InAlN2 [P3m1] / MACE-MPA-0 (machine-learned potential) / volume 13.2 Å³ per atom
A15 V3Si [Pm-3n], +0.5% biaxial strain in the (111) plane / PET-MAD-S 1.6 (machine-learned potential) / volume 12.9 Å³ per atom; vs measured: unstrained V3Si (Pm-3n): volume = 13.24 Å³/atom (diffraction)
TiTaAl6 [Cmmm] / PET-OMAD-S (machine-learned potential) / volume 15.6 Å³ per atom
Al₂TaNbO₈ [C2] / MACE-MPA-0 (machine-learned potential) (remark: doubtful) / volume 10.0 Å³ per atom
IrSb3 [Im-3], -1.6% uniaxial strain along [111] / r²SCAN / volume 25.2 Å³ per atom; vs measured: unstrained IrSb3 (Im-3): volume = 24.73 Å³/atom (diffraction)
Ta₂Se₅ [Cmmm] / vdW-DF / volume 30.5 Å³ per atom
InAgO [Pma2], -1.6% uniaxial strain along [010] / rev-vdW-DF2 / volume 19.1 Å³ per atom
Ag₃CoF₆ [R3̄] / PBE+U / volume 15.8 Å³ per atom
In₅Sb₃As₂ [I4̄m2] / PET-OMat-S (machine-learned potential) / volume 33.7 Å³ per atom
HgZnS₂ [P3m1], +2% biaxial strain in the (11-20) plane / Stillinger-Weber (force field) / volume 22.8 Å³ per atom
Zr₂FeCo₃ [R3̄m] / MACE-MPA-0 (machine-learned potential) / volume 14.1 Å³ per atom
InB₂N₃ [Cmc2₁], +1.5% biaxial strain in the (100) plane / r²SCAN / volume 8.5 Å³ per atom
Tb₂EuZn₁₁ [Immm] / PBE+U / volume 18.6 Å³ per atom
InGaPAs [R3m], +0.5% biaxial strain in the (0001) plane / PET-OMat-S (machine-learned potential) / volume 25.4 Å³ per atom
InGa3S4 [P3m1], +1.5% uniaxial strain along [1-100] / MACE-MPA-0+D3(BJ) (machine-learned potential) / volume 23.3 Å³ per atom
PtNi3Si4 [R3] / LDA / volume 11.8 Å³ per atom
SiO2 [C2221], +1% biaxial strain in the (001) plane / r²SCAN / volume 15.3 Å³ per atom; vs measured: unstrained SiO2 (C2221): volume = 15.08 Å³/atom (diffraction)
Pt₄GeSi₃ [Pm], +1.2% biaxial strain in the (100) plane / PET-OMat-S (machine-learned potential) / volume 15.8 Å³ per atom
GaAlB₂N₄ [Cm], -3% biaxial strain in the (100) plane / MACE-MPA-0 (machine-learned potential) / volume 8.0 Å³ per atom
Ti₂SiGe [Pmmm], +1% biaxial strain in the (001) plane / PET-OMat-S (machine-learned potential) / volume 15.6 Å³ per atom
Mg₂GeSiN₄ [Pc], +0.8% uniaxial strain along [100] / PET-MAD-S 1.6+D3(BJ) (machine-learned potential) / volume 11.1 Å³ per atom
BaAlGeH [P3m1], -0.75% uniaxial strain along [0001] / r²SCAN / volume 21.5 Å³ per atom; vs measured: unstrained BaAlGeH (P3m1): volume = 21.32 Å³/atom (300 K, diffraction)
Zr2MoN3 [P-3m1], +2% biaxial strain in the (0001) plane / PBEsol / volume 11.3 Å³ per atom
wurtzite InN [P63mc] / PBEsol / volume 15.8 Å³ per atom; vs measured: volume = 15.39 Å³/atom (diffraction)
InAlPAs [Pmm2], at 1 GPa / PBE / volume 24.4 Å³ per atom
Sc₄GeAlC₂ [P6̄m2], +1.5% uniaxial strain along [0001] / PBE / volume 17.4 Å³ per atom
ZrSi2O6 [C2], +1.2% uniaxial strain along [010] / PBEsol / volume 15.8 Å³ per atom
AuCuSn₂ [Pnnm], +1% uniaxial strain along [010] / PBE / volume 21.7 Å³ per atom
Ni₃In₂Bi₂ [C2/m] / optB88-vdW / volume 20.9 Å³ per atom
SnSi2C3 [Cmc21] / PBEsol / volume 11.9 Å³ per atom
Fe2AlB2 [Cmmm] / MACE-MPA-0 (machine-learned potential) / volume 8.6 Å³ per atom; vs measured: volume = 9.28 Å³/atom (diffraction)
CsCl-type cobalt aluminide, at 5 GPa / PBEsol / volume 11.0 Å³ per atom